crystal & symmetry & case & experimental value & functional & remark & maximum zone-center phonon frequency (no LO-TO splitting) [cm⁻¹] \\
\hline
CaI2 & Pnnm & - & - & GGA-PBEsol & without LO-TO splitting & 194 \\
Li$_{2}$PdGa & F$\bar{4}$3m & - & - & PET-OMAD-S (machine-learned potential) & without LO-TO splitting & 419 \\
alpha-Zr & P6$_{3}$/mmc & external pressure of 6 GPa & - & EAM (force field) & without LO-TO splitting & 188 \\
α-cristobalite SiO2 & P41212 & at 1.5 GPa & SiO2 (P41212) at ambient pressure: highest zone-centre phonon 1196 cm⁻¹ (powder, infrared spectroscopy) & GGA-PBEsol & without LO-TO splitting & 1159 \\